First-principles data

Mo₂Nb (space group #69) by LAK -> density of states within about 0.2 eV of the Fermi level 0.474 states/eV per atom, mean Fermi velocity 8.411 10⁵ m/s
Ge₂PdPt₅Si (space group #38), +2.4% biaxial strain parallel to (001) by rev-vdW-DF2 -> density of states within about 0.2 eV of the Fermi level 0.224 states/eV per atom, energy relative to the unstrained cell 8.107 meV/atom, mean in-plane stress, positive in tension 3.358 GPa
Mo₃SeTe₇W, atomically thin sheet by GGA-PBEsol -> density of states within about 0.2 eV of the Fermi level 0.283 states/eV per atom
CuO₄Sn₃, atomically thin sheet, uniaxial strain of +1.5% in the sheet plane, transverse to the shortest primitive vector by PBEsol+D3 -> density of states within about 0.2 eV of the Fermi level 0.274 states/eV per atom, largest spin moment on one atom 0.016 μB
Ta2Nb3C2N3 (space group Amm2) by WC -> density of states within about 0.2 eV of the Fermi level 0.494 states/eV per atom
Ir₂Mo₃Pt₂W (space group #25) by GGA-PBEsol -> density of states within about 0.2 eV of the Fermi level 0.513 states/eV per atom
N₃NbTa₂ (space group #174), +1% biaxial strain parallel to (10-10) by DFT-LDA (remark: doubtful) -> density of states within about 0.2 eV of the Fermi level 0.112 states/eV per atom
Ga2Al3N2As3 (space group Cm) by r²SCAN -> density of states within about 0.2 eV of the Fermi level 0.025 states/eV per atom
Ga₂LiPd (space group #225), at a pressure of 5 GPa by GGA-PBEsol -> density of states within about 0.2 eV of the Fermi level 0.207 states/eV per atom, mean Fermi velocity 11.15 10⁵ m/s
Al₆NbTi (space group #65), -1.5% [100] uniaxial strain by r²SCAN -> density of states within about 0.2 eV of the Fermi level 0.283 states/eV per atom, energy relative to the unstrained cell 3.524 meV/atom, uniaxial stress, positive in tension -4.929 GPa
GeSn (space group #119), +0.5% biaxial strain parallel to (110) by DFT-LDA -> density of states within about 0.2 eV of the Fermi level 0.415 states/eV per atom, mean Fermi velocity 12.87 10⁵ m/s, energy relative to the unstrained cell 0.535 meV/atom, mean in-plane stress, positive in tension 0.681 GPa
TaSF2 (space group P4/mmm), -1% biaxial strain in the (001) plane by r²SCAN -> density of states within about 0.2 eV of the Fermi level 0.431 states/eV per atom, mean Fermi velocity 5.323 10⁵ m/s
breithauptite (nickel antimonide), -1% biaxial strain parallel to (0001) by PBEsol+SOC -> density of states within about 0.2 eV of the Fermi level 0.473 states/eV per atom, mean Fermi velocity 6.249 10⁵ m/s
TiVSi2 (space group R-3m) by GGA-PBE -> density of states within about 0.2 eV of the Fermi level 0.673 states/eV per atom, mean Fermi velocity 2.784 10⁵ m/s
Ni2CuSn (space group F-43m), at 3 GPa by GGA-PBEsol -> density of states within about 0.2 eV of the Fermi level 0.534 states/eV per atom, mean Fermi velocity 6.355 10⁵ m/s
Au₃In (space group #164) by DFT-LDA -> density of states within about 0.2 eV of the Fermi level 0.348 states/eV per atom
Cu₆TiW (space group #25) by AM05 -> density of states within about 0.2 eV of the Fermi level 0.395 states/eV per atom
rocksalt tantalum carbide, at a pressure of 2.5 GPa by GGA-PBE -> density of states within about 0.2 eV of the Fermi level 0.318 states/eV per atom, mean Fermi velocity 9.543 10⁵ m/s, Drude plasma energy (mean over directions) 8.231 eV, resistivity times mean free path, ρλ (mean over directions) 7.013 10⁻¹⁶ Ω m²; vs observed: TaC (Fm-3m) at ambient pressure: plasma energy = 7.9 eV (fit to optical phase data)
MoW₇ (space group #115) by GGA-PBE -> density of states within about 0.2 eV of the Fermi level 0.388 states/eV per atom
Fe4STe3 (space group Pmm2), +2% biaxial strain in the (100) plane, other dimensions held by optB88-vdW (remark: doubtful) -> density of states within about 0.2 eV of the Fermi level 0.766 states/eV per atom, spin polarisation near the Fermi level -9.52 %, largest spin moment on one atom 1.986 μB
CuO₂Sn (space group #107) by r²SCAN -> density of states within about 0.2 eV of the Fermi level 0.537 states/eV per atom, mean Fermi velocity 3.124 10⁵ m/s
Sn5C4Ge (space group R3m), at 10 GPa by DFT-LDA -> density of states within about 0.2 eV of the Fermi level 0.134 states/eV per atom
C₂VW (space group #25), shear strain of +1.2% between the [001] and [100] directions by SCAN -> density of states within about 0.2 eV of the Fermi level 0.734 states/eV per atom, mean Fermi velocity 2.930 10⁵ m/s
CGe₃ (space group #156), uniaxial [11-20] strain of -2.4%, laterally clamped by GGA-PBEsol -> density of states within about 0.2 eV of the Fermi level 0.192 states/eV per atom, energy relative to the unstrained cell 4.999 meV/atom, uniaxial stress, positive in tension -3.530 GPa
AuPd₂ (space group #63) by DFT-LDA -> density of states within about 0.2 eV of the Fermi level 1.247 states/eV per atom
HfTaC2 (space group P4/mmm) by GGA-PBEsol -> density of states within about 0.2 eV of the Fermi level 0.269 states/eV per atom, mean Fermi velocity 7.994 10⁵ m/s, Drude plasma energy (mean over directions) 6.558 eV, Drude plasma energy (in the basal plane) 6.409 eV, Drude plasma energy (along c) 6.845 eV, resistivity times mean free path, ρλ (mean over directions) 9.729 10⁻¹⁶ Ω m²
Au3Cu (space group Pm-3m), +2% uniaxial strain along [001], other dimensions held by DFT-LDA (remark: doubtful) -> density of states within about 0.2 eV of the Fermi level 0.316 states/eV per atom
Co₂Fe₃ (space group #139), +1.5% biaxial strain parallel to (001) by revPBE -> density of states within about 0.2 eV of the Fermi level 0.626 states/eV per atom, spin polarisation near the Fermi level -54.14 %, largest spin moment on one atom 2.787 μB
W2C (space group P-31m), -1.5% biaxial strain in the (0001) plane by r²SCAN -> density of states within about 0.2 eV of the Fermi level 0.535 states/eV per atom, energy relative to the unstrained cell 9.007 meV/atom, mean in-plane stress, positive in tension -7.783 GPa
GeSiW (space group #63), +0.8% [100] uniaxial strain by SCAN (remark: doubtful) -> density of states within about 0.2 eV of the Fermi level 0.090 states/eV per atom
B₂CoFe (space group #31) by r²SCAN -> density of states within about 0.2 eV of the Fermi level 0.446 states/eV per atom, spin polarisation near the Fermi level -50.37 %, largest spin moment on one atom 1.865 μB
AuGa2 (space group Fm-3m) by GGA-PBEsol -> density of states within about 0.2 eV of the Fermi level 0.308 states/eV per atom, mean Fermi velocity 11.17 10⁵ m/s, shear modulus (Hill average) 18.73 GPa, Young's modulus (Hill average) 52.41 GPa, elastic constant C11 102.0 GPa, elastic constant C12 79.03 GPa